{"compound": "Sr₂HfSnO₆", "space_group": "P4/mmm", "system": "at p = 6 GPa", "method": "PBEsol", "V/N [Å³/atom]": 13}
{"compound": "hcp La", "space_group": "P6₃/mmc", "system": "+0.8% (0001) biaxial strain", "method": "TPSS", "average DOS within approximately ±0.2 eV of the Fermi level [states/eV per atom]": 1.971}
{"compound": "SnGe₄Si₇", "space_group": "Cm", "system": "+2.25% axial strain along [010] at fixed cross-section", "method": "PBE", "E_strain [meV/atom]": 5.077, "uniaxial stress (+ tensile, − compressive) [GPa]": 3.137}
{"compound": "In₂GaAl₃P₆", "space_group": "Cm", "method": "MACE-MPA-0 (machine-learned potential)", "lowest zone-centre optic mode frequency (negative when imaginary) [cm⁻¹]": 65.94}
{"compound": "Cd₃PBi", "space_group": "P3m1", "system": "at p = 2 GPa", "method": "PBE", "average DOS within approximately ±0.2 eV of the Fermi level [states/eV per atom]": 0.310}
{"compound": "YLuO₃", "space_group": "Pm3̄m", "method": "MACE-MPA-0 (machine-learned potential)", "V/N [Å³/atom]": 15}
{"compound": "Fe₂SeTe", "space_group": "Pmmn", "method": "r2SCAN", "average DOS within approximately ±0.2 eV of the Fermi level [states/eV per atom]": 0.882, "electron spin polarization in an energy window around E_F [%]": -39.12, "maximum spin magnetic moment on a single atom [Bohr magnetons]": 2.411}
{"compound": "Li₂Ag₃In₃", "space_group": "Cm", "system": "+1.5% (001) biaxial strain", "method": "PBE", "distance from indium to the furthest atom in its first coordination sphere [angstrom]": 3.291, "out-of-plane strain ε_⊥ for the (001) orientation [%]": -1.202}
{"compound": "NbW₂MoSe₈", "space_group": "Pmm2", "system": "+1.5% (010) biaxial strain", "method": "PBE+D3(BJ)", "remark": "doubtful: the average over energy may be far from the value at the Fermi level itself, and can even change the other way", "average DOS within approximately ±0.4 eV of the Fermi level [states/eV per atom]": 0.258}
{"compound": "Sr2OBr2", "space_group": "Cmmm", "method": "PBE", "effective mass of electrons [mₑ]": 0.35}
{"compound": "AgCu₂Al", "space_group": "R3m", "method": "r2SCAN", "average DOS within approximately ±0.2 eV of the Fermi level [states/eV per atom]": 0.260}
{"compound": "LiBiO₃", "space_group": "R3̄c", "method": "PBEsol", "bulk modulus B_0 [GPa]": 116}
{"compound": "ScSbSeTe₂", "system": "two-dimensional crystal", "method": "PBEsol", "formation enthalpy [eV/atom]": -0.7}
{"compound": "CdZn₂Te₃", "space_group": "C222₁", "method": "r2SCAN", "distance from zinc to the furthest atom in its first coordination sphere [angstrom]": 2.668}
{"compound": "MgNi₂Ge₂O₈", "space_group": "P3̄c1", "method": "r2SCAN", "net spin moment [μB/atom]": 0.0}
{"compound": "ScBi₂FeO₆", "space_group": "R3", "method": "PBEsol", "unit-cell parameter a [angstrom]": 5.644, "lattice constant c [angstrom]": 14.07, "mass per unit volume [g cm⁻³]": 7.891, "average nearest-neighbor distance ⟨d_NN⟩ [angstrom]": 2.060, "shortest Sc–X distance (X in the first shell) [angstrom]": 2.039, "distance from scandium to the furthest atom in its first coordination sphere [angstrom]": 2.181}
{"compound": "Sc₂Y₃AlN₆", "space_group": "P2/m", "method": "vdW-DF", "computed smallest direct gap [eV]": 0.368}
{"compound": "HfTa₃Se₈", "space_group": "I4̄2m", "method": "SCAN", "remark": "doubtful: it includes the strain energy of another functional's geometry", "formation enthalpy [eV/atom]": -0.5}
{"compound": "EuNb₃W₃Sn₅", "space_group": "R3̄m", "method": "PBE+U", "maximum spin magnetic moment on a single atom [Bohr magnetons]": 6.700}
{"compound": "zincblende SiGe", "system": "-0.8% (110) biaxial strain", "method": "PBE", "lowest zone-centre optic mode frequency (negative when imaginary) [cm⁻¹]": 400.3}
{"compound": "TaAl", "space_group": "P-6m2", "method": "rSCAN", "computed band gap [eV]": 0.0, "experiment": "TaAl (phase not stated): band gap 0 eV (metallic, no gap)"}
{"compound": "HfZrMn₄", "space_group": "P6₃mc", "system": "ferromagnetic", "method": "r2SCAN+rVV10", "remark": "doubtful: it includes the strain energy of another functional's geometry", "formation enthalpy [eV/atom]": 0.0}
{"compound": "ZnCl₂", "space_group": "R3̄m", "system": "at p = 0.5 GPa", "method": "PBE+D3(BJ)", "V/N [Å³/atom]": 21, "experiment": "ZnCl2 (P21/c) at ambient pressure: volume 25.10 Å³/atom (diffraction)"}
{"compound": "Ag4ClI3", "space_group": "P3m1", "system": "+2% uniaxial strain along [11-20]", "method": "PET-MAD-S 1.6+D3(BJ) (machine-learned potential)", "V/N [Å³/atom]": 30}
{"compound": "SrCaGa2H2F8", "space_group": "I4/mmm", "system": "+1% biaxial strain in the (100) plane", "method": "PBEsol", "hole effective mass (harmonic mean over directions) [mₑ]": 7.274, "E_strain [meV/atom]": 0.883, "average of the two in-plane principal stresses (tension taken as positive) [GPa]": 1.467}
{"compound": "CdZnSn₂O₆", "space_group": "R3", "method": "SevenNet-l3i5 (machine-learned potential)", "lowest zone-centre optic mode frequency (negative when imaginary) [cm⁻¹]": 97.39}
{"compound": "CeYAl₄", "space_group": "F4̄3m", "method": "PBE", "remark": "doubtful", "average DOS within approximately ±0.2 eV of the Fermi level [states/eV per atom]": 1.541}
{"compound": "GeSiN₂O", "space_group": "Cc", "method": "PBE", "remark": "without LO-TO splitting", "highest phonon wavenumber at q = 0 (without LO–TO splitting) [cm⁻¹]": 962}
{"compound": "ScGaN2", "space_group": "R-3m", "system": "-0.5% biaxial strain in the (10-10) plane", "method": "PET-OMat-S (machine-learned potential)", "V/N [Å³/atom]": 11}
{"compound": "Al₂PAs", "space_group": "P3m1", "method": "PBE", "V/N [Å³/atom]": 22}
{"compound": "LaMg₂Al₃", "space_group": "P6/mmm", "method": "MACE-MPA-0 (machine-learned potential)", "lowest zone-centre optic mode frequency (negative when imaginary) [cm⁻¹]": 83.26}
{"compound": "Ba₂FeTaO₆", "space_group": "P4/mmm", "method": "PET-OMat-S (machine-learned potential)", "G_H [GPa]": 91.61, "Hill-averaged Young's modulus [GPa]": 226.3, "elastic modulus C11 [GPa]": 291.1, "elastic modulus C12 [GPa]": 91.14, "elastic modulus C13 [GPa]": 86.91, "elastic modulus C33 [GPa]": 194.1}